DFT results

## ordered Cd<sub>0.5</sub>Zn<sub>0.5</sub>S<sub>0.5</sub>Se<sub>0.5</sub> in P6<sub>3</sub>mc, +1% biaxial strain in the (10-10) plane
r²SCAN0 results
calculated minimum direct band gap: 3.062 eV
expt.: Cd0.5Zn0.5S0.5Se0.5 (wurtzite, P63mc): band gap 2.43 eV (film, 300 K, optical transmission)